DFT results

r2SCAN run on D022 Al₃Ti finished: electronic density of states near the Fermi level (within about 0.2 eV) = 0.409 states/eV per atom, mean Fermi velocity ⟨vF⟩ = 4.958 10⁵ m/s, Drude plasma energy ħω_p averaged over directions = 4.382 eV, ab-plane unscreened plasma frequency = 4.535 eV, Drude plasma energy ħω_p along the c axis = 4.059 eV, product of resistivity and electron mean free path, averaged over directions = 14.52 10⁻¹⁶ Ω m²
PBEsol run on In2AlPSb2 (I-4m2) finished: elastic stiffness constant C33 = 77.19 GPa, elastic stiffness constant C44 = 33.67 GPa, Poisson's ratio from the Hill-averaged bulk and shear moduli = 0.286, HV (empirical estimate) = 3.985 GPa, isotropic aggregate VP = 4.210 km s⁻¹, isotropic aggregate VS = 2.304 km s⁻¹
PBEsol run on tetragonal TiH₂ finished: density = 3.967 g/cm³, average nearest-neighbour interatomic distance = 1.895 Å, unit-cell edge length a = 3.173 Å, cell parameter along the c axis = 4.148 Å, avg. NN distance at the Ti site (8 neighbors) = 1.895 Å [measured: density 3.9 g/cm³ (tetragonal), a = 4.44 Å (ε, face-centred tetragonal, face-centred tetragonal cell, cathodically formed hydride layer)]
revPBE run on O3-RhNaO₂, ε_biax = -3% in the (0001) plane finished: electron band mass = 0.83 m_e
PBEsol run on AlSb (F-43m), +3% biaxial strain in the (110) plane finished: bulk modulus K = 44 GPa [measured: unstrained AlSb (F-43m): bulk modulus 58.2 GPa]
PBEsol run on PbSn₂ intermetallic (Fm-3m) finished: cell volume per atom = 32.7 Å³ per atom
r2SCAN run on TiSiC2 (P3m1), -1% uniaxial strain along [1-100] (remark: doubtful: the k-points may have missed a band edge, or a crossing of bands) finished: computed band gap Eg = 1.25 eV
revTPSS run on zinc blende GaP, +1.6% biaxial strain in (001), no Poisson relaxation finished: electron band mass = 0.33 m_e [measured: GaP (F-43m): electron mass 0.25 m_e (n-type, cyclotron mass, B along [100], pulsed-field cyclotron resonance)]